Crystal & Symmetry & Case & Method & Result & experimental value \\
\hline
OPb & #146 & - & HSE06 & calculated least direct gap 3.06 eV & OPb (P4/nmm): smallest direct gap 2.84 eV (300 K, optical absorption) \\
Co2Cr3O12 & P622 & no spin & r2SCAN+U & density 3.29 g/cm³ & - \\